Simulation summary

SevenNet-0 (machine-learned potential) predicts that cubic NbTiSrBaO₆ (space group F4̄3m, cubic) has a lowest zone-centre optic mode frequency (negative when imaginary) of 46.34 1/cm.

PBE predicts that tetragonal AlScGaN₃ (space group I4mm, tetragonal) has a volume per atom of 10 Å³ per atom.

PBE gives tetragonal HgCdO₂ (space group P4/mmm, tetragonal) (under uniaxial strain of +0.75% in the [100] direction) a volume per atom of 14 Å³ per atom. When unstrained HgCdO2 (C2/m) is measured, the volume is 15.04 Å³/atom (diffraction).

PET-OMAD-S+D3(BJ) (machine-learned potential) predicts that tetragonal Sn₂TiZrBa₄O₁₂ (space group I4/mmm, tetragonal) (ε_biax = -1% in the (100) plane) has a volume per atom of 13 Å³ per atom.

PBE predicts that MnCoPtNi (space group Pmmm) has a net magnetic moment μ of 1.4 Bohr magnetons per atom.

LDA predicts that monoclinic SnTi₂TaSe₈ (space group P2/m, monoclinic) (+1.12% shear, axes [100] and [010]) has a theoretical band gap Eg of 0.0 eV.

rSCAN predicts that cubic Ag₃Sb (space group Pm3̄m, cubic) has a volume per atom of 19 Å³ per atom. In experiments on Ag3Sb (Pmm2), the volume is 18.69 Å³/atom (diffraction).

r2SCAN predicts that tetragonal Mn₂CsP₂ (space group I4/mmm, tetragonal) (NSP calculation) (remark: doubtful: it includes the strain energy of another functional's geometry) has an energy referenced to the solution from a ferromagnetic initial guess of 592.2 meV per Mn atom.

PET-OMat-S (machine-learned potential) gives TiNb3Rh6Al2 (space group P-3m1) an elastic constant C44 of 4.96 GPa and a Voigt-Reuss-Hill Poisson ratio ν_VRH of 0.457.

vdW-DF-cx predicts that Sr2HfZrO6 (space group P4/mbm) (remark: doubtful: it includes the strain energy of another functional's geometry) has a ΔE relative to the I4/m configuration of 0.113 meV per atom.

MACE-MPA-0 (machine-learned potential) predicts that cubic InLi₂Tm (space group Fm3̄m, cubic) has a volume per atom of 20 Å³ per atom.

CHGNet 0.3.0 (machine-learned potential) gives tetragonal TaLaO₄ (space group P4̄m2, tetragonal) a volume per atom of 13 Å³ per atom. Experiment gives TaLaO4 (Cmc21) a volume of 13.61 Å³/atom (diffraction).

PBEsol gives pyrite-type RuSe₂ a theoretical band gap Eg of 0.2 eV. Measurements on it find an optical gap of 1.0 eV (pyrite, polycrystal).

PBE gives monoclinic MoW₆N₇ (space group Cm, monoclinic) (under uniaxial strain of -0.5% in the [010] direction) a lattice constant a of 7.636 angstrom, a b lattice parameter of 2.853 angstrom, a lattice parameter c of 13.23 angstrom, a density of 14.95 g/cm^3, a nearest-neighbor distance averaged over all atoms of 2.178 angstrom and a minimum first-shell distance around N of 2.152 angstrom.

PBEsol gives Ga4SbP3 (space group P-43m) a volume per atom of 22 Å³ per atom.

PBE predicts that Cs3KAg2Bi2 (space group Pm) has a volume per atom of 44 Å³ per atom.